First-principles data

| Crystal | Space group | Method | Remark | Bulk modulus B [GPa] | lab value |
|---|---|---|---|---|---|
| ScTi₂Ir₉ | P4/mmm | PET-MAD-S 1.6 (machine-learned potential) | - | 249 | - |
| Cd₆TeS₄Se | Cm | PET-OMat-S (machine-learned potential) | - | 48 | - |
| SbH₄I | P4/nmm | HSE06+D3 | doubtful: the differences between the cells may be largely numerical noise or rounding | 15 | - |
| HfV3 | Fm-3m | r2SCAN | - | 159 | - |
| Ba2Au2Sn | Immm | PBEsol | - | 48 | - |
| ordered RbKCdSn₀.₅Si₀.₅ | Amm2 | SOGGA | - | 16 | - |
| Hg3ZnSe4 | I-42m | PBEsol | - | 55 | - |
| ordered Zr₀.₇₅Ti₀.₂₅AuIn₂ | I4/mmm | SevenNet-0 (machine-learned potential) | - | 88 | - |
| VRh5 | Cmmm | SevenNet-l3i5 (machine-learned potential) | - | 255 | - |
| MnCo₂ | Cmcm | r2SCAN | - | 304 | - |
| Nb₂IrPdSi₂ | Pmc2₁ | MACE-MPA-0 (machine-learned potential) | - | 226 | - |
| Hf₄Zn₂In₅ | P2/m | HSE06 | - | 99 | - |
| ordered Cs₂Te₂.₅Se₀.₅ | Cm | PET-OMAD-S+D3(BJ) (machine-learned potential) | - | 21 | - |
| Sc₄Au₃In | R3̄m | PBEsol | - | 105 | - |
| K₂NaGaI₄ | P2/m | PET-OMat-S (machine-learned potential) | - | 13 | - |
| NiSiSe | Pca2₁ | PBEsol | - | 132 | - |
| Ti₆CoSe₂ | P6̄2m | SevenNet-l3i5 (machine-learned potential) | - | 99 | - |
| ilmenite-type ZnSiO3 | R-3 | rigid-ion Morse (force field) | - | 199 | bulk modulus = 216 GPa (powder, static compression to 12 GPa) |
| Y₃ScAl₂N₆ | C2/m | HSE06 | - | 169 | - |
| Co2Pt2Ni5 | C2/m | EAM (force field) | - | 198 | - |
| RbK₂Br₃ | P1 | PET-OMAD-S+D3(BJ) (machine-learned potential) | - | 17 | - |
| Zr₄CoGa | P4/mcc | PBEsol | - | 118 | - |
| RhNiAl2 | Fm-3m | PET-OMat-S (machine-learned potential) | - | 171 | - |
| SrAg2SiTe3Se | P1 | PBEsol | - | 35 | - |
| La₂PtSi₂ | C2/m | SevenNet-0 (machine-learned potential) | - | 76 | - |
| PtAgGa₂ | Pmc2₁ | r2SCAN | - | 108 | - |
| Ag₃SiTe₄ | Pmn2₁ | PET-OMAD-S (machine-learned potential) | - | 47 | - |
| YNiAs | Cmcm | SevenNet-l3i5 (machine-learned potential) | - | 109 | - |
| ordered GeTe₁.₅S₀.₅ | C2 | PBEsol | - | 20 | - |
| NaCl-type YTe | - | r2SCAN | - | 66 | bulk modulus = 67 GPa (powder, high-pressure energy-dispersive XRD) |
| LaIr₂PdAl₄ | R3̄m | PET-OMAD-S (machine-learned potential) | - | 116 | - |
| Sr2P2O7 | C2/m | PBEsol | - | 82 | - |